Crystal & Symmetry & Case & Method & Remark & Result & experiment \\
\hline
tetragonal VNi5As & P4/mmm & - & DFT-HSE06 & - & computed band gap 0.00 eV & - \\
orthorhombic Ta2Ni5Pd5 & Pmmm & - & PET-OMat-S (machine-learned potential) & - & formation energy -0.28 eV per atom & - \\
tetragonal Zn4NiMnGa2 & P4/mmm & - & DFT-PBEsol & not the ground state & density of states within about 0.2 eV of the Fermi level 0.529 states/eV per atom; spin polarisation near the Fermi level -32.22 %; elastic constant C11 100.4 GPa; elastic constant C12 75.65 GPa; elastic constant C13 97.73 GPa; elastic constant C33 154.9 GPa & - \\
KRbSe2O8F2 & P1 & -3% biaxial strain in the (010) plane & PBEsol+D3(BJ) & - & computed smallest direct gap 2.907 eV & - \\
cubic Ga4As3Bi & P-43m & - & DFT-r2SCAN & - & bulk modulus 60 GPa & - \\
monoclinic Nb2MoGe2Si4 & C2 & at 6 GPa & DFT (LDA) & - & density of states within about 0.2 eV of the Fermi level 0.339 states/eV per atom & - \\
tetragonal Ba2IrO4 & I4/mmm & under biaxial strain of -2% in the (001) plane & MN15-L & - & density of states within about 0.2 eV of the Fermi level 0.470 states/eV per atom & - \\
SnSiO4 & P312 & P312 order with 12% unlike pairs & DFT-PBEsol & - & formation energy -2.08 eV per atom & - \\
orthorhombic lithium metaplumbate & Cmc2_1 & - & DFT-r2SCAN & doubtful: it includes the strain energy of another functional's geometry & formation energy -1.52 eV per atom & - \\
V5C3P2 & R-3m & - & SOGGA & - & formation energy -0.74 eV per atom & - \\
hexagonal La3FeInS7 & P6_3 & - & PET-OMat-S (machine-learned potential) & not the ground state & volume 23.8 Å³ per atom & volume = 23.27 Å³/atom (173 K, diffraction) \\
monoclinic Ag8Bi2Sb & C2/m & - & DFT-PBEsol & - & formation energy 0.13 eV per atom & - \\
triclinic C8H8O2Te2 & P-1 & at 6 GPa & r2SCAN+D3(BJ)-ATM+SOC & - & computed band gap 0.00 eV & - \\
tetragonal Mo2Al3 & I4/mmm & under biaxial strain of +2.4% in the (001) plane & DFT-HSE06 & - & volume 15.7 Å³ per atom & - \\
trigonal Ir3AgCu2 & P3m1 & under biaxial strain of +0.5% in the (10-10) plane & DFT-r2SCAN & - & volume 14.1 Å³ per atom & - \\
tetragonal CdPtPd2 & P4/mmm & - & DFT-PBEsol & - & volume 15.5 Å³ per atom & - \\
tetragonal HgSnSTe & P4/mmm & - & PET-MAD-S 1.6 (machine-learned potential) & - & elastic constant C44 18.05 GPa; Poisson's ratio (Hill average) 0.312; longitudinal speed of sound in a polycrystal 3.288 km/s; transverse speed of sound in a polycrystal 1.717 km/s; elastic Debye temperature 190.6 K & - \\
cubic Sr2FeZnO6 & Fm-3m & at 3 GPa & DFT-HSE06 & - & largest spin moment on one atom 2.692 μB & - \\
monoclinic InAlCl6 & C2 & uniaxially strained by +1% along [100] & r2SCAN+D3(BJ) & - & median energy of the optical transitions 10.08 eV; energy relative to the unstrained cell 0.265 meV/atom; uniaxial stress, positive in tension 0.480 GPa & - \\
TiCr5Tl2 & P-4m2 & - & revTPSS & - & computed band gap 0.00 eV & - \\
hexagonal Fe4C2AsSe & P-6m2 & - & MACE-MPA-0 (machine-learned potential) & - & elastic constant C44 4.69 GPa; Poisson's ratio (Hill average) 0.411 & - \\
tetragonal La2Pt5Si2 & P4/mmm & - & DFT-r2SCAN & - & lowest optical phonon at the zone centre (negative if imaginary) 51.62 cm⁻¹ & - \\
Y3PtCd2 & P-3m1 & - & TM & - & density of states within about 0.2 eV of the Fermi level 0.639 states/eV per atom & - \\
monoclinic diphosphorus trisulfide & P2_1/c & - & r2SCAN+D3(BJ) & doubtful & hole mass (harmonic mean over directions) 1.429 m_e & - \\